Computed values

compound & space group & method & remark & calculated E_gap [eV] & lab value \\
\hline
HfN2Zn & Pna21 & evGW0 & - & 3.9 & - \\
As2Mg & I4122 & r2SCAN meta-GGA & - & 1.2 & - \\
Er3GaS6 & Cmc21 & HSE06 hybrid DFT & 4f levels left out & 3.0 & band gap 3.08 eV (powder, optical absorption edge) \\
beta-TaON & P21/c & HSE06+D3 & - & 3.1 & band gap 2.5 eV (approximate value) \\
chalcopyrite zinc germanium phosphide & - & HSE06 hybrid DFT & - & 1.9 & band gap 2.0 eV (single crystal, absorption edge and electroreflectance) \\
Ba4O6Pt & R-3c & G0W0 with spin-orbit coupling & - & 3.7 & - \\
AgCdGaTe3 & I-42d & HSE06 hybrid DFT & - & 1.1 & - \\
HgRb2Se4Sn & I-42m & r2SCAN meta-GGA & - & 2.0 & - \\
Cd3Se4Zn & P-43m & DD-r²SCANH with spin-orbit coupling & - & 1.9 & - \\
CaSnSr & Pnma & HSE06 hybrid DFT & - & 0.7 & - \\
Ba2Li2S5Th & C2/m & HSE06 hybrid DFT & - & 2.7 & - \\
RbScO2 & R-3m & an optimally tuned hybrid with spin-orbit coupling & - & 5.8 & - \\
Dy3GaS6 & Cmc21 & HSE06+D3 & 4f levels left out & 2.9 & band gap 2.8 eV (powder, optical absorption edge) \\
AlCuHg2S4 & I-4 & HSE06 hybrid DFT & - & 1.4 & - \\
AsLiSr & Pnma & HSE06 hybrid DFT & - & 1.7 & - \\
Li2SnTeO6 & Pnn2 & r2SCAN meta-GGA & - & 3.1 & band gap 4.0 eV \\
L11 CuNi & - & DFT (PBEsol) & - & 0.0 & - \\
BeLiRbTe2 & I-4m2 & HSE06 hybrid DFT & - & 2.9 & - \\
Ga3In2O12Y3 garnet & - & HSE06 hybrid DFT & - & 4.6 & Ga3In2O12Y3 (Ia-3d): band gap 4.96 eV (powder, Cr3+-doped phosphor host) \\
LiNbO3-type zinc metatitanate & - & HSE06 hybrid DFT & - & 4.6 & ZnTiO3 (R-3): band gap 3.06 eV \\
LLF & I41/a & r²SCAN0 & - & 11.4 & band gap 11.0 eV (scheelite) \\
Ge2Se3 & P-31m & vdW-DF-cx & - & 0.5 & Ge2Se3 (amorphous): optical gap 1.8 eV \\
Mg2Zn2TeSe3 & C2 & HSEsol & - & 2.7 & - \\
Rb2S2Se & Cmc21 & HSE06 hybrid DFT & - & 2.1 & - \\